Cs3Bi2 (C2/c): calculated and measured properties

Volume: calculated: SevenNet-0 (machine-learned potential) 54.42 Å³/atom; MACE-MPA-0 (machine-learned potential) 53.52 Å³/atom; DFT-PBEsol 49.61 Å³/atom; DFT-PBE 53.64 Å³/atom; r²SCAN+rVV10 50.6 Å³/atom | experiment: 50.91 Å³/atom (293 K, diffraction)